{"formula": "tausonite (strontium titanate)", "case": "element: Ti", "xc": "harmonic phonons in HSE06 (as a correction to r2SCAN's)", "HSE06 frequency of the softest zone-centre optic mode (negative when imaginary) [cm⁻¹]": -104, "highest Γ-point phonon frequency without LO-TO splitting (HSE06) [cm⁻¹]": 536, "minimum phonon frequency over cell-doubling q-points from HSE06 (negative values denote imaginary frequencies) [cm⁻¹]": -41, "wavenumber of the largest imaginary mode at the HSE06 level (written as negative, 0 if absent) [cm⁻¹]": -104, "HSE06 maximum phonon frequency ω_max [cm⁻¹]": 858, "measured": "highest zone-centre phonon 546.1 cm⁻¹ (cubic perovskite, single crystal, 300 K, FTIR reflectivity)"}
{"formula": "ZrLu2O5", "sg": "C2/m", "xc": "DFT-r2SCAN", "ρ [g/cm3]": 8.19, "energy above the lowest-energy combination of other phases [meV per atom]": 56, "E_coh [eV atom⁻¹]": 7.34}
{"formula": "InCl2 (indium(II) chloride)", "sg": "Pnna", "xc": "a calculation of effective masses (r2SCAN on HSE06's structure, without spin-orbit coupling)", "electron DOS mass [m_e]": 1.78, "DOS effective mass m_d* for holes [m_e]": 7.74, "direction-averaged hole mass [m_e]": 4.22, "smallest vertical gap to the next band up among states near the conduction band edge [eV]": 0.10, "lightest principal electron mass [m_e]": 1.19, "heaviest principal electron mass [m_e]": 2.40}
{"formula": "Sr2CuSe3O9", "sg": "P-1", "xc": "r2SCAN+U", "volume [Å^3/atom]": 15}
{"formula": "BaNi2F6", "sg": "P-31m", "case": "temperature: 300", "xc": "DFT-HSE06", "four-phonon scattering rate normalized to the total rate for heat-carrying phonons at 300 K (BTE at the HSE06 level) [%]": 10.0, "mean free path above which phonons carry half of the heat at 300 K (Boltzmann transport, HSE06) [nm]": 18.7}
{"formula": "TaNb3", "sg": "Fm-3m", "xc": "DFT-r2SCAN", "net magnetization [μB/atom]": 0.0}
{"formula": "Zr3GaN2", "sg": "P6_3/mmc", "xc": "DFT-r2SCAN", "r2SCAN square-wire resistivity ρ (w = 8 nm, T = 300 K, any SOC correction included) [μΩ-cm]": 86.7, "electron transport relaxation time τ_tr at 300 K (Drude model, r2SCAN, incl. any SOC correction) [fs]": 7.8, "phonon contribution to the resistivity at 77 K from Ziman's formula with the r2SCAN functional and any spin-orbit coupling (SOC) correction [μΩ-cm]": 7.64, "plasma frequency (r2SCAN, with any SOC correction) [eV]": 3.04, "temperature coefficient of the phonon-limited resistivity at 300 K (r2SCAN, with any spin-orbit correction) [% per K]": 0.408, "r2SCAN electrical resistivity anisotropy ratio (max/min, including any SOC correction)": 1.03}
{"formula": "MnPt7", "sg": "Fm-3m", "xc": "DFT-r2SCAN", "volume [Å^3/atom]": 15}